Simulation summary

WC-type ZrTe (10-10) on top of tetragonal FeGa3 (001)
functional: r2SCAN+rVV10
remark: this method failed a lab check: work of separation
work per unit area to separate the interface into two free surfaces: 0.728 J/m²

hexagonal TaS2 (0001) on top of tetragonal NbO2 (100)
functional: r2SCAN+rVV10
remark: this method failed a lab check: work of separation
work per unit area to separate the interface into two free surfaces: 0.525 J/m²

cubic Laves phase LuIr2 (100)/tetragonal Cu2HgGeS4 (001)
functional: r2SCAN+rVV10 with HSE06 band edges
remark: this method failed a lab check: a barrier's change between two metals on one substrate
barrier height Φ_Bn: 0.562 eV
barrier height Φ_Bp: 0.522 eV

ZnS (001)/Cu interface
functional: r2SCAN with HSE06 band edges
remark: this method failed a lab check: a barrier's change between two contacts on one III–V crystal; this method failed a lab check: a barrier's change between two nitrides or other such compounds on Si or Ge
barrier height Φ_Bn: 1.45 eV
barrier height Φ_Bp: 1.91 eV
expt.: Cu on ZnS: Schottky barrier for electrons 1.75 eV (298 K, vacuum-cleaved surface, photoresponse)

film of cubic BaZrO3 (100) on hexagonal CdSe (10-10)
functional: r2SCAN+rVV10 with HSE06 band edges
barrier height for holes going from BaZrO3 to CdSe: -1.29 eV
barrier height for electrons going from CdSe to BaZrO3: 1.93 eV

Pm-3m LaMg(100) on Fm-3m Cu(100), fit 4
functional: r2SCAN+rVV10
work per unit area to separate the interface into two free surfaces: 2.32 J/m²
smallest cross-interface atomic separation: 2.63 Å
work function of LaMg minus that of Cu: -2.01 eV

tetragonal dinickel boride in I4/mcm
functional: r²SCAN
mean atomic volume: 8.5 A^3/atom
expt.: volume 8.82 Å³/atom (diffraction)

hexagonal Hf5Si3 (0001)/hexagonal CdSe (11-20)
functional: r2SCAN+rVV10 with HSE06 band edges
remark: this method failed a lab check: a barrier's change between two metals on one substrate
barrier height Φ_Bn: -0.169 eV
barrier height Φ_Bp: 1.63 eV

P-3m1 HfS2(0001) on P-62m CaAgAs(0001)
functional: r2SCAN+rVV10 with HSE06 band edges
barrier height for holes going from HfS2 to CaAgAs: -1.74 eV

film of cubic PbS (110) on tetragonal CsAuCl3 (112)
functional: r2SCAN+rVV10 with HSE06 band edges
barrier height for holes going from PbS to CsAuCl3: 1.08 eV
barrier height for electrons going from CsAuCl3 to PbS: 0.683 eV

ZnTe (001)/Ni2Si interface
functional: r²SCAN
interface energy E_int: 1.62 J/m²

Fm-3m Ag(111) on R-3c RhF3(0001), fit 2
functional: r2SCAN+rVV10 with HSE06 band edges
remark: this method failed a lab check: a barrier's change between two metals on one substrate
barrier height Φ_Bn: 1.79 eV
barrier height Φ_Bp: 1.41 eV